Sb4Se3SI4 (Pm) / PBEsol0 / calculated band gap: 2.3 eV
rhombohedral ordered Mg0.75Zn0.25O (#166), (11-20) slab, d_slab = 4.5 Å / HSEsol / calculated band gap: 2.1 eV
monoclinic ordered W0.5Mo0.5S2 (#8), two-dimensional (2D) nanosheet, 1 monolayer / PBE / calculated band gap: 1.7 eV [measured: W0.5Mo0.5S2 (alloy, P63/mmc): band gap = 2.2 eV (1 layer, 300 K, scanning tunnelling spectroscopy)]
B2NP (R3m), (11-20) surface, 8.7 Å film / PBEsol (remark: doubtful: the gap is so narrow that the bands may be crossed or inverted) / calculated band gap: 0.1 eV
orthorhombic ordered Sn0.5Si0.5O2 (#18), (010) slab, d_slab = 9.8 Å / r2SCAN / calculated band gap: 2.5 eV
trigonal Ga2AlN3 (#156), (11-20) slab, d_slab = 4.7 Å / LDA / calculated band gap: 1.4 eV [measured: Ga2AlN3 (alloy, P63mc): band gap = 4.09 eV (film, photoluminescence peak)]
Mg2Ge3O8, (100)-oriented film, slab thickness of about 10 Å, indexed in the ordered cell, Mg atoms nearest the surface replaced with Sn / HSE06@PBE / calculated band gap: 4.6 eV
Bi2ScAlO6 (R3) / PBEsol / calculated band gap: 2.9 eV
Hf2TiS3Se3 (Cm) / HSE06 / calculated band gap: 0.9 eV
trigonal GaAlAsSb (#156) / PBEsol / calculated band gap: 0.3 eV
α-quartz GeO2 (#154) / LDA / calculated band gap: 3.1 eV [measured: band gap = 6.6 eV (hexagonal, quartz type)]
monoclinic Ge2Sb2Te5 (#8), (010) slab, d_slab = 12.2 Å / r²SCAN+rVV10 / calculated band gap: 0.6 eV [measured: bulk Ge2Sb2Te5 (phase not stated): optical gap = 0.5 eV (polycrystal, optical absorption)]
orthorhombic AuCuSn2 (#44), (010) slab, d_slab = 15.7 Å / LDA / calculated band gap: 0.0 eV
wurtzite GaN (P63mc), (10-10) surface, 5.6 Å film / PW91 / calculated band gap: 1.8 eV [measured: bulk GaN (2H, P63mc): band gap = 3.39 eV (direct)]
orthorhombic CuBiTeSe (#26), (010) slab, d_slab = 4.4 Å / PBE+D3 / calculated band gap: 0.8 eV
InB2N3 (Cm) / PBE / calculated band gap: 2.3 eV
β-AlGaO3, (100) slab, d_slab = 11.8 Å / PBEsol / calculated band gap: 2.9 eV [measured: AlGaO3 (alloy, R-3c): band gap = 6.45 eV (film, XPS energy-loss onset)]
monoclinic InAlO3 (#8) / PBEsol / calculated band gap: 2.0 eV
wurtzite ZnS (#186), (11-20) slab, d_slab = 3.8 Å / PBE / calculated band gap: 3.1 eV [measured: bulk ZnS (2H, P63mc): band gap = 3.91 eV (2 K, gap at Gamma)]
GeSiO4 (I41md), (110) surface, 8.6 Å film / HSE06@PBE / calculated band gap: 4.8 eV
orthorhombic VCoAg (#44), (100) slab, d_slab = 7.4 Å / PW91 (remark: doubtful) / calculated band gap: 0.0 eV
monoclinic Li2SnGeN2O2 (#7) / PBEsol / calculated band gap: 2.2 eV
orthorhombic TaNbO5 (#26) / HSE06 / calculated band gap: 4.1 eV
orthorhombic Si2GeC (#24) / HSE06@PBE / calculated band gap: 1.3 eV
orthorhombic MgSiN2 (Pna21) / HSE06@PBE / calculated band gap: 5.3 eV [measured: band gap = 5.6 eV (X-ray emission and absorption)]
CsKBr2 (P-3m1), (11-20) surface, 7.1 Å film / HSE06@PBE / calculated band gap: 4.9 eV
alpha-cristobalite-like CO2, (100) slab, d_slab = 4.0 Å / PBE0@PBE / calculated band gap: 7.5 eV
trigonal NiAuSn2 (#164), (11-20) slab, d_slab = 8.3 Å / PBEsol / calculated band gap: 0.0 eV
orthorhombic HfGeO4 (#65) / HSE06@PBE / calculated band gap: 3.4 eV
Y2ScInN4 (R-3m), (11-20) surface, 6.7 Å film / HSEsol / calculated band gap: 1.9 eV
monoclinic Nb2W2S7Se (#6) / PBE+D3(BJ) / calculated band gap: 0.0 eV
monoclinic Sn2Ge2Se2STe (#6) / HSE06 (remark: doubtful: the step to a band edge, which was taken from another method's bands, may not hold here) / calculated band gap: 0.9 eV